DFT results

Compound  Space group  Case  Method  Calculated E_g [eV]  experimental value
ordered Cd0.5Zn0.5S0.5Se0.5  P3m1  -1.6% (0001) biaxial strain  DFT-r2SCAN  1.62  Cd0.5Zn0.5S0.5Se0.5 (wurtzite, P63mc): band gap 2.45 eV (film, 300 K, optical transmission)
V2MoCu  P4/mmm  -  DFT-HSE06  0.00  -
tau-MnAl  P4/mmm  +1% uniaxial strain along [100], other dimensions held  DFT-HSE06  0.00  -
MoRu3  Pmm2  -  HISS  0.00  -
SnB2TiO6  R-3  (11-20) biaxial strain, ε_∥ = +1.6%, ε_⊥ = 0  DFT-HSE06  3.35  -
SnSeTe  P-3m1  -  rVV10  0.00  -
HfSiC2  Pmc21  -3.6% biaxial strain in the (001) plane  B3LYP  1.43  -
Al5N2P3  Imm2  -  DFT-r2SCAN  0.36  -
Y2SSe2  Immm  -  MS2  1.44  -
ordered In0.75Al0.25As  Pmm2  -  DFT-HSE06  0.87  -
SrCa5O6  C2/m  -1.5% (001) biaxial strain  DFT (LDA)  3.32  -
MoWAl  Cmcm  -  DFT-r2SCAN  0.00  -
In2BiSbS6  Pmn21  -  RS-DDH  2.32  -
ordered Ba0.5Ca0.5AuAs0.75P0.25  Cm  -  DFT-HSE06  0.00  -
GaAl2P2Sb  I-4m2  pressurized to 4 GPa  DFT-HSE06  1.52  -
ordered Mg0.25Zn0.75Se0.75Te0.25  P3m1  -0.5% (11-20) biaxial strain  DD-r2SCANH  1.96  -
AcSBr  P4/nmm  uniaxially strained by -1.2% along [001]  vdW-DF2  3.12  -
AuPbAs  P3m1  same cell size and shape as AuSnAs  r2SCAN+rVV10  0.00  -
ordered Ba0.25Ca0.75Ge2  R32  uniaxially strained by -4.5% along [0001]  DFT-PBEsol  0.00  -
TiSiC2  R3m  pressurized to 4.5 GPa  DFT-HSE06  2.09  -
Ca3Se2Te  P-3m1  pressurized to 3 GPa  TASK  2.56  -
SrC2N2Se2  C2/c  -  GW (G₀W₀@r2SCAN)  5.77  -
SrAuAs  P6_3/mmc  -  r2SCANh  0.21  -
HfNbCN  Pmma  -  WC  0.00  -